{"compound": "B6 Be5 Ga4 S20", "space_group": "#82", "method": "HSEsol", "calculated energy band gap [eV]": 3.1}
{"compound": "ordered Mg₂.₅Cd₀.₅Bi₂", "space_group": "#115", "method": "DFT-r2SCAN", "magnetic moment [Bohr magnetons per atom]": 0.0}
{"compound": "Na2SiO3", "space_group": "Cmc21", "system": "no spin", "experimental value": "Na2SiO3 (Cmc21): volume = 12.58 Å³/atom (diffraction)", "method": "DFT-HSE06", "atomic volume [Å³ per atom]": 13}
{"compound": "Fe3 La4 O12", "space_group": "#5", "method": "r²SCAN+U", "mass density [g/cc]": 5.79}